Simulation summary

According to PBE+D4, a sheet of Ga2SeS (C2/m) (2 layers) has an electron affinity of 3.94 eV.
According to r²SCAN, a (100)-oriented surface of tetragonal lanthanum oxychloride (12.4 Å thick) has an electron affinity of 1.31 eV.
According to r²SCAN, a sheet of orthorhombic GeS (Pnma) (2 layers) has an electron affinity of 3.44 eV. In the lab, GeS (Pnma) shows an electron affinity of 4.11 eV (photoemission ionisation energy minus band gap).
According to GGA-PBEsol, a v_{Ge}⁰ center (5-fold site) in a sheet of Ge2PBr (supercell of 32 atoms at an in-plane biaxial strain of +2%) (remark: doubtful) has an electron affinity of 5.32 eV.
According to LDA, a (110)-oriented surface of ordered PbS0.4Se0.6 (C2/m) (12.3 Å thick) has an electron affinity of 4.03 eV.
According to WC, a (110)-oriented surface of rock-salt NaCl (Fm-3m) (11.9 Å thick) has an electron affinity of 1.91 eV. In experiments on NaCl (Fm-3m), the electron affinity is 0.8 eV (published photoelectric threshold minus luminescence-excitation gap).
At the rev-vdW-DF2 level, a sheet of Sn3V2O8 (C2) (3 layers) shows an electron affinity of 3.73 eV.
At the GGA-PBE level, a (11-20)-oriented surface of PbAs2O6 (P-31m) (10.0 Å thick) shows an electron affinity of 4.47 eV.
At the LDA level, a 2D form of HfSSe (C2/m) (number of layers: 1) shows an electron affinity of 5.46 eV.
According to TPSS, a (100)-oriented surface of δ-zinc dichloride (12.8 Å thick) has an electron affinity of 3.60 eV.
According to GGA-PBEsol, a (100)-oriented surface of ZrBaGe2 (Pmn2_1) (3.9 Å thick) has an electron affinity of 2.11 eV.
According to GGA-PBE, a (001)-oriented surface of scheelite lutetium orthovanadate (11.0 Å thick) has an electron affinity of 4.83 eV.
At the r²SCAN+rVV10 level, a sheet of GeSb2Te4 (R3m) (1 layer) (remark: doubtful) shows an electron affinity of 4.16 eV.
According to HSE03, a 2D form of GeSb2S2Te2 (R3m) (2 ML) (remark: doubtful) has an electron affinity of 6.01 eV.
According to r²SCAN, a 2D form of AlBN2 has an electron affinity of 1.63 eV.
According to GGA-PBEsol, a (0001)-oriented surface of InGaO3 (R-3) (4.7 Å thick) has an electron affinity of 3.97 eV.